DFT results

Q: What does DFT (r2SCAN) give for SrBa4O5 (space group #166)?
A: The atomic volume is 20.4 Å^3/atom.

Q: What does DFT (r2SCAN) give for BaPtIn2 (space group Cmcm)?
A: The atomic volume is 27.1 Å^3/atom.

Task: estimate the DFT (r2SCAN) result for Fe7Mn (space group #225).
Answer: atomic volume 12.4 Å^3/atom

Task: estimate the DFT (r2SCAN) result for wulfenite (MoPbO4) (space group #88).
Answer: atomic volume 15.0 Å^3/atom
Experiment gives it a volume of 14.90 Å³/atom (diffraction).

Task: estimate the DFT (r2SCAN) result for V4Y3GdO16 (space group #21).
Answer: atomic volume 13.4 Å^3/atom

Task: estimate the DFT (r2SCAN) result for Sm3Rh2Ge3 (space group Cmcm).
Answer: atomic volume 21.0 Å^3/atom

Task: estimate the DFT (r2SCAN) result for Al2SiO5 (space group Pnnm).
Answer: atomic volume 10.7 Å^3/atom
As measured, it has a volume of 10.71 Å³/atom (295 K, diffraction).

Task: estimate the DFT (r2SCAN) result for Ga2Cu2Te3Se (space group #5).
Answer: atomic volume 25.9 Å^3/atom

Task: estimate the r2SCAN+rVV10 result for ZnCd2Te2Se (space group #36).
Answer: atomic volume 30.1 Å^3/atom

Q: What does vdW-DF-cx give for SbTeSe3 (space group P21/m)?
A: The atomic volume is 29.1 Å^3/atom.

Task: estimate the r2SCAN+U result for SrFeTiP3O12 (space group #161).
Answer: atomic volume 13.1 Å^3/atom

Q: What does DFT (r2SCAN) give for ZnBe3Se4 (space group I-42m)?
A: The atomic volume is 18.5 Å^3/atom.

Task: estimate the r2SCAN+rVV10 result for ZnNiBa2 (space group #194).
Answer: atomic volume 34.9 Å^3/atom

Q: What does DFT (r2SCAN) give for C14 Ru2Sc?
A: The atomic volume is 16.1 Å^3/atom.

Task: estimate the DFT (r2SCAN) result for GaAl2(PO4)3 (space group C2).
Answer: atomic volume 12.9 Å^3/atom

Task: estimate the DFT (r2SCAN) result for HfSe2S (space group #11).
Answer: atomic volume 23.2 Å^3/atom

Task: estimate the DFT (r2SCAN) result for WVC (space group #156).
Answer: atomic volume 11.6 Å^3/atom

Q: What does DFT (r2SCAN) give for Ga2Co2Ge (space group #164)?
A: The atomic volume is 13.3 Å^3/atom.

Task: estimate the DFT (r2SCAN) result for Mn4Zr3Si4 (space group #71).
Answer: atomic volume 15.6 Å^3/atom

Q: What does r2SCAN+U give for CuSrF4 (space group #140)?
A: The atomic volume is 14.1 Å^3/atom.
Experimentally, it has a volume of 14.16 Å³/atom (diffraction).

Task: estimate the DFT (r2SCAN) result for Mg3CaSi4O12 (space group #5).
Answer: atomic volume 10.8 Å^3/atom

Q: What does DFT (r2SCAN) give for Ba3NaSbO6 (space group #167)?
A: The atomic volume is 16.6 Å^3/atom.

Task: estimate the r2SCAN+rVV10 result for Li2AgSb (space group F-43m).
Answer: atomic volume 17.8 Å^3/atom
Experimentally, it has a volume of 17.83 Å³/atom (diffraction).

Task: estimate the DFT (r2SCAN) result for Ni2Hf3Si3 (space group #63).
Answer: atomic volume 15.1 Å^3/atom
Measurements on Ni2Hf3Si3 (Cmcm) find a volume of 15.35 Å³/atom (diffraction).